DFT results

Compound & Space group & System & experiment & Functional & Remark & Result \\
\hline
CuUNS & P4/nmm & - & - & r²SCAN & the magnetic order is undecided & maximum on-site magnetic moment 1.57 μB; magnetization 0.00 T; magnitude of the spin polarisation of the Fermi-level density of states 0.0 %; ferromagnetic stabilization energy relative to the lowest competing magnetic order -1 meV per magnetic atom \\
RbNiCl3 & P63/mmc & - & - & r²SCAN+U & - & net magnetic moment μ 0.0 μB/atom \\
tetragonal iron gallium germanide (Fe6GaGe) & P4/mmm & - & - & r²SCAN & - & maximum on-site magnetic moment 2.65 μB; magnetization 1.78 T; magnitude of the spin polarisation of the Fermi-level density of states 20 %; ferromagnetic stabilization energy relative to the lowest competing magnetic order 119 meV per magnetic atom \\
tetragonal CsAgCl2 & - & - & CsAgCl2 (Cmcm): band gap = 4.17 eV (powder, UV-vis absorption) & HSE & - & calculated energy gap 3.7 eV \\
monoclinic calcium nickel manganese oxide (Ca2Ni3Mn2O12) & C2/m & - & - & r²SCAN+U & - & calculated energy gap 1.1 eV \\
Na2ZnSiS4 & I-4 & - & - & HSE & - & calculated energy gap 4.4 eV \\
tetragonal Zr6CdZn intermetallic & P4/mmm & - & - & GGA-PBEsol & - & net magnetic moment μ 0.0 μB/atom \\
rhombohedral calcium lanthanum telluride (Ca3La2Te6) & R-3m & - & - & HSE & - & calculated direct gap Eg^dir 2.36 eV \\
tetragonal Mn3SbN & P-4m2 & (1 1 1)-oriented surface & - & r²SCAN & - & E_surf 1.0 J/m^2 \\
orthorhombic rubidium gold oxide (RbAuO) & Cmcm & - & - & GGA-PBE & - & net magnetic moment μ 0.0 μB/atom \\
triclinic K2Si5S11 & P1 & - & - & r²SCAN+rVV10 & - & E_f -0.9 eV atom⁻¹ \\
triclinic sodium mercury tin sulfide (Na2HgSnS4) & P-1 & - & - & r²SCAN & - & average volume per atom 22 Å³ per atom \\
rhombohedral strontium uranium oxide (SrUO4) & R-3m & - & - & r²SCAN & - & average volume per atom 14 Å³ per atom \\
monoclinic gallium aluminum telluride (GaAlTe3) & Cc & - & - & HSE & - & calculated energy gap 1.5 eV \\
rhombohedral cesium holmium sulfide (CsHoS2) & R-3m & - & - & r²SCAN & - & crystal density 5.23 g/cc; energy relative to competing phases -80 meV per atom \\
rhombohedral Cs2Mn3Ag14 intermetallic & R-3m & - & - & r²SCAN & - & average volume per atom 21 Å³ per atom \\